Formula	Space group	Functional	K$_{0}$ [GPa]	experimental value
Al1 Au1 Te2	I-42d	PBEsol	57	-
Au1 Cu2 Zn1	I4/mmm	PET-OMAD-S (machine-learned potential)	140	-
Al1 In1 Sc2	Fm-3m	AM05	77	-
Ag1 S6 Sb3	C2/m	PBEsol	45	-
In1 O7 Si2 Y1	C2	SevenNet-0+D3(BJ) (machine-learned potential)	140	-
Sc8Zr2ZnIn	I4/mmm	PBEsol	68	-
Hf1 Sb1 Zn2	I-4m2	MACE-MPA-0 (machine-learned potential)	109	-
BaCu2O2	I41/amd	PBEsol	77	-
BaSrBi10	C2/m	PBEsol	39	-
Ag1 In1 Y4	P4/mmm	MACE-MPA-0 (machine-learned potential)	50	-
Y2InSi	Amm2	PET-OMAD-S (machine-learned potential)	71	-
dinickel boride	P-62m	PBEsol	276	Ni2B (I4/mcm): bulk modulus = 236.8 GPa (powder, high-pressure X-ray diffraction)
K1 P2 Rb1 Zn2	P-3m1	PBEsol	41	-
Nb	Im-3m	PET-OMAD-S (machine-learned potential)	147	bulk modulus = 170.2 GPa (300 K)
Al4 As1 P3	Amm2	PET-OMat-S (machine-learned potential)	79	-
Pd1 S2 V1	P-6m2	PBEsol	132	-